With hybrid DFT (HSE06), we obtain for K3Cr11S18 in C2/m, #12 a calculated band gap of 2.10 eV.
Calculations on Na3OCl in Pm-3m, #221 with hybrid DFT (HSE06) yield a calculated band gap of 3.58 eV.
Calculations on BaBe3O4 in P-62c, #190 with hybrid DFT (HSE06) yield a calculated band gap of 5.88 eV.
Calculations on indium monotelluride-I with r2SCAN+rVV10 yield a calculated band gap of 0.00 eV. Experiment gives InTe (I4/mcm) a band gap of 0.4 eV (tetragonal TlSe-type, 77 K, scanning tunnelling spectroscopy).